Q: What does DFT-PBE give for tetragonal Ag1 Pt1 (space group P4/mmm)?
A: The volume is 17 Å³ per atom.

Q: What does SevenNet-0 (machine-learned potential) give for monoclinic gallium oxide?
A: The volume is 11 Å³ per atom.
When it is measured, the volume is 10.44 Å³/atom (273 K, diffraction).

Q: What does GFN1-xTB (tight binding) give for tetragonal ordered Si0.25Ge0.75 (space group P-4m2)?
A: The volume is 24 Å³ per atom.

Q: What does MS2 give for PbSiGe2 (space group P-4m2)?
A: The volume is 26 Å³ per atom.

Q: What does DFT-PBE give for orthorhombic Pd1 Sn4 (space group Ccce)?
A: The volume is 25 Å³ per atom.
As measured, it has a volume of 23.55 Å³/atom (diffraction).

Task: estimate the MACE-MPA-0 (machine-learned potential) result for orthorhombic indium antimonide (InSb) (space group Pmmn).
Answer: volume 29 Å³ per atom
Measurements on InSb (F-43m) find a volume of 33.98 Å³/atom (diffraction).

Task: estimate the DFT-PBEsol result for orthorhombic C3 Nb2 Ta1 (space group Immm).
Answer: volume 11 Å³ per atom

Q: What does DFT-PBE give for orthorhombic C1 Mo2 N1 Ti2 (space group Imm2)?
A: The volume is 13 Å³ per atom.

Task: estimate the DFT-PBEsol result for rhombohedral Ir3 Ru1 Se8 (space group R-3).
Answer: volume 18 Å³ per atom

Task: estimate the DFT (LDA) result for rhombohedral ordered Ga0.5Al0.5P0.25As0.75 (space group R3m).
Answer: volume 22 Å³ per atom

Task: estimate the SCAN result for diamond cubic Si (space group Fd-3m).
Answer: volume 20 Å³ per atom
As measured, Si (Fd-3m) has a volume of 20.02 Å³/atom (300 K, diffraction).

Q: What does MACE-MPA-0+D3(BJ) (machine-learned potential) give for CuInSSe (space group Cc)?
A: The volume is 23 Å³ per atom.

Q: What does MACE-MPA-0 (machine-learned potential) give for monoclinic Mo1 N2 O2 Ti1 (space group C2/m)?
A: The volume is 13 Å³ per atom.

Task: estimate the PET-OMat-S (machine-learned potential) result for tetragonal tantalum carbide (TaC) (space group I4/mmm).
Answer: volume 11 Å³ per atom
As measured, TaC (Fm-3m) has a volume of 11.04 Å³/atom (diffraction).

Task: estimate the MACE-MPA-0 (machine-learned potential) result for monoclinic Al2 B1 Ga1 In4 Sb8 (space group Cm).
Answer: volume 31 Å³ per atom

Task: estimate the DFT (LDA) result for cubic ordered Zn0.5Cd0.5Al2O4 (space group F-43m).
Answer: volume 10 Å³ per atom

Q: What does rigid-ion Morse (force field) give for ilmenite-type zinc metastannate (space group R-3)?
A: The volume is 11 Å³ per atom.

Q: What does PET-OMat-S+D3(BJ) (machine-learned potential) give for monoclinic Bi3 Sb1 Se1 Te5 (space group Pm)?
A: The volume is 32 Å³ per atom.

Task: estimate the DFT (LDA) result for cubic Lu1 Mg3 (space group Pm-3m).
Answer: volume 23 Å³ per atom

Task: estimate the MACE-MPA-0+D3(BJ) (machine-learned potential) result for rhombohedral Mo1 O11 Ta2 W1 (space group R3m).
Answer: volume 17 Å³ per atom

Q: What does DFT-PBEsol give for NbMoSi3C5 (space group Cm)?
A: The volume is 12 Å³ per atom.

Task: estimate the PET-OMAD-S+D3(BJ) (machine-learned potential) result for InGa4Sb5 (space group R3m).
Answer: volume 29 Å³ per atom

Task: estimate the PET-OMAD-S (machine-learned potential) result for monoclinic Ba3 Ge7 Pb2 (space group C2/m).
Answer: volume 26 Å³ per atom

Task: estimate the BLYP result for L10 NiCu.
Answer: volume 12 Å³ per atom